{"formula": "Al6PAs2Sb3", "sg": "Pm", "xc": "LDA", "formation energy from the elements [eV/atom]": -0.34}
{"formula": "monoclinic PtSSe", "sg": "P2_1/m", "case": "atomically thin sheet, 1 layer", "xc": "PBE", "calculated direct band gap [eV]": 1.728}
{"formula": "(11-20)-oriented wurtzite InN surface", "sg": "P6_3mc", "case": "5.3 Å film", "xc": "PBEsol", "EA [eV]": 4.89, "measured": "InN (P63mc): electron affinity = 5.7 eV"}
{"formula": "trigonal ordered PtSe0.25S1.75", "sg": "P3m1", "case": "atomically thin sheet, 3 layers", "xc": "PBE+D3(BJ)", "cleavage energy E_cl [J m⁻²]": 0.63}
{"formula": "LaScAl2O6", "sg": "Imm2", "case": "(100) surface, 10.6 Å film", "xc": "LDA", "remark": "doubtful: the cells may differ in a second way, such as a distortion that only some of them made, so their differences needn't come from the stated change", "EA [eV]": 2.48}
{"formula": "Bi4Se2S3Te", "sg": "Cm", "xc": "LDA", "remark": "doubtful: it includes the strain energy of another functional's geometry", "mixing energy relative to Bi4Se5Te and Bi4S5Te in the C2/m structure [meV per atom]": -0.105}
{"formula": "(100)-oriented orthorhombic Ga2NiLa surface", "sg": "Cmmm", "case": "10.7 Å film", "xc": "LDA", "remark": "doubtful: it includes the strain energy of another functional's geometry", "E_surf [J m⁻²]": 1.47}
{"formula": "(10-10)-oriented rhombohedral TaZrC2 surface", "sg": "R-3m", "case": "5.6 Å film", "xc": "PBEsol", "E_vac − E_F [eV]": 4.12}
{"formula": "ordered In0.5Ga0.5Se", "case": "Cd_In center in a sheet, 11.1% Cd", "xc": "PBEsol", "calculated largest eigenvalue gap in the neighborhood of the Fermi level [eV]": 1.131, "calculated E_gap (HOMO-LUMO) [eV]": 0.000}
{"formula": "trigonal ZnHgCdSe3", "sg": "P3m1", "xc": "PBEsol", "length of lattice vector a [Å]": 4.197, "lattice parameter c [Å]": 10.38, "ρ_calc [g/cm3]": 6.449, "average nearest-neighbor distance [Å]": 2.543, "minimum distance between any two atoms [Å]": 2.439}
{"formula": "(11-20)-oriented rhombohedral MgCaS2 surface", "sg": "R-3m", "case": "5.7 Å film", "xc": "PET-MAD-S 1.6 (machine-learned potential)", "E_surf [J m⁻²]": 1.06}
{"formula": "Mn3Ir", "sg": "P63/mmc", "xc": "WC", "density of states within about 0.2 eV of the Fermi energy [states/eV per atom]": 1.100}
{"formula": "hexagonal AlAgO2", "sg": "P6_3/mmc", "xc": "PBEsol", "atomic volume [Å³ per atom]": 11.0, "measured": "volume = 11.09 Å³/atom (diffraction)"}
{"formula": "rhombohedral Sb2Se3", "case": "atomically thin sheet, 2 layers", "xc": "PBE+D3(BJ)", "average nearest-neighbor distance [Å]": 2.830, "thickness between the outermost atoms [Å]": 16.28, "average layer-to-layer distance [Å]": 9.406}
{"formula": "orthorhombic ordered In0.5Ga0.25Al0.25Sb", "sg": "Pmm2", "case": "Al_In^0 center, 32-atom cell, from the pure elements", "xc": "PBE", "E_form [eV]": -0.08}
{"formula": "monoclinic ordered W0.25Mo0.75Se0.5Te1.5", "sg": "Pm", "case": "atomically thin sheet, 1 layer", "xc": "r²SCAN", "remark": "doubtful", "E_vac − E_F [eV]": 4.94}